| crystal | space group | functional | calculated band gap [eV] | measured |
|---|---|---|---|---|
| ordered Cd$_{0.8}$Zn$_{0.2}$S | I-4 | G0W0 with spin-orbit coupling | 2.52 | - |
| Sc$_{2}$TeO$_{6}$ | P321 | G0W0 with spin-orbit coupling | 5.74 | - |
| ordered In$_{1.75}$Ga$_{0.25}$O$_{3}$ | C2/c | HSE06 | 2.66 | - |
| Al$_{2}$InAu$_{6}$ | I4/mmm | r2SCAN+rVV10 | 0.00 | - |
| AlSiS | R-3m | HSE06 | 1.48 | - |
| chalcopyrite CuBSe$_{2}$ | - | DD-r2SCANH with spin-orbit coupling | 2.36 | - |
| Ga$_{2}$ZnGeN$_{4}$ | Pmn2$_{1}$ | HSE06+D3 | 3.41 | Ga2ZnGeN4 (alloy, P63mc): band gap 3.02 eV |
| Zr$_{2}$MgO$_{5}$ | Cmcm | HSE06 | 6.10 | - |